Computed values

formula; symmetry; case; method; remark; result; experiment
CdHg3S4; R3m; under uniaxial strain of +2.4% in the [1-100] direction, other dimensions fixed; PET-OMAD-S+D3(BJ) (machine-learned potential); -; "ΔE vs. the undeformed cell 3.879 meV/atom; σ_uniaxial (tensile > 0) 2.102 GPa"; -
YFeC2; Amm2; -; PBEsol+DMFT; -; "largest persistent d-electron local moment in the paramagnet 0.523 μB; highest instantaneous on-site magnetic moment of the d electrons 1.812 μB; quasiparticle mass enhancement factor m*/mb 1.521"; -
CV2; P-3m1; +2.4% uniaxial strain along [0001], other dimensions held; HISS; -; "DOS within ~0.2 eV of EF 0.328 states/eV per atom; ⟨vF⟩ 2.877 10⁵ m/s; ΔE vs. the undeformed cell 10.49 meV/atom; σ_uniaxial (tensile > 0) 12.74 GPa"; -
ZrTiV3Fe; R3m; -; PET-OMat-S (machine-learned potential); -; bulk modulus B0 151 GPa; -
Si3C4; C2/m; +4.5% shear strain between [100] and [010]; GFN1-xTB (tight binding); -; "orientationally averaged effective hole mass (harmonic average) 0.579 mₑ; ΔE vs. the undeformed cell 10.68 meV/atom; shear stress τ 7.144 GPa"; -
BaGa2GeO6; R3; R3 ordering, 67% unlike pairs; HSE06; -; volume 13.9 Å3/atom; -
CrCo6Sn; P4/mmm; -; PBEsol+DMFT; -; calculated band-gap energy 0.00 eV; -
VIrRhCo; Pmmm; at 8 GPa; r²SCAN+rVV10; -; "DOS within ~0.2 eV of EF 0.504 states/eV per atom; ⟨vF⟩ 4.630 10⁵ m/s"; -
BaCa3Mg4Bi4H4; I4mm; -; PET-OMAD-S (machine-learned potential); -; "shear modulus (VRH average) 21.51 GPa; VRH Young's modulus 53.89 GPa; elastic stiffness c11 67.33 GPa; elastic stiffness c12 24.96 GPa; elastic stiffness c13 24.31 GPa; elastic stiffness c33 48.95 GPa"; -
WPd7; I4/mmm; at a pressure of 3 GPa; TM; -; DOS within ~0.2 eV of EF 0.734 states/eV per atom; -
InGaS2; P3m1; -; LDA; -; calculated band-gap energy 0.90 eV; -
C9H5F3MoO3; P1; at a pressure of 4 GPa; r²SCAN+D3(BJ); doubtful; orientationally averaged effective hole mass (harmonic average) 5.886 mₑ; -
WIr; Cmmm; -; r²SCAN; -; volume 15.1 Å3/atom; WIr (Pmma): volume 14.78 Å³/atom (diffraction)
WV2Ge2Si4; C2/m; -; PET-MAD-S 1.6 (machine-learned potential); without LO-TO splitting; highest optical phonon frequency at Γ 423 cm⁻¹; -
FeIr4Mg3; P4/mmm; -; r²SCAN; -; magnetic moment 0.48 μ_B/atom; -
C16H11BrO; P21/c; at 2 GPa; TASK; -; calculated band-gap energy 2.21 eV; -
Zr8OsRu; P-1; -; r²SCAN; -; "a 5.840 angstrom; lattice parameter b 5.840 angstrom; c-axis length 6.622 angstrom; ρ 8.165 g/cm³; mean nearest-neighbour (NN) spacing 2.824 angstrom; shortest Os–neighbor distance in the first coordination shell 2.821 angstrom"; -
Hg2Mg3SSe4; R3m; under uniaxial strain of +0.8% in the [0001] direction; r²SCAN; -; volume 26.9 Å3/atom; -
VTi2Si2C5; P3m1; -; PBEsol+DMFT; -; calculated band-gap energy 0.00 eV; -
HfSnPt2S8; P2/m; -1% equibiaxial strain in (001); LDA; -; DOS within ~0.4 eV of EF 0.246 states/eV per atom; -
Pd5Al; Pmmn; -; HSE06; -; heat of formation -0.55 eV atom⁻¹; -
Pd2P; Cmc21; -; r²SCAN; -; "ρ 9.207 g/cm³; mean nearest-neighbour (NN) spacing 2.385 angstrom; a 3.333 angstrom; lattice parameter b 16.70 angstrom; c-axis length 6.321 angstrom; mean first-shell distance ⟨R⟩ for the P site 2.577 angstrom"; -
Ba4Si3O10; I4/mmm; -; r²SCAN; -; "ρ 6.384 g/cm³; mean nearest-neighbour (NN) spacing 2.047 angstrom; a 3.830 angstrom; c-axis length 28.14 angstrom; average Si-site bond length (6 nearest neighbors) 1.887 angstrom"; -
Gd2Ni8SnGe; Immm; -; PET-OMat-S (machine-learned potential); -; "shear modulus (VRH average) 56.71 GPa; VRH Young's modulus 148.6 GPa; ν (Hill average) 0.311; longitudinal sound velocity vl (polycrystalline) 4.764 km s⁻¹; polycrystalline shear wave velocity 2.497 km s⁻¹; θD from the mean sound velocity 338.4 K"; -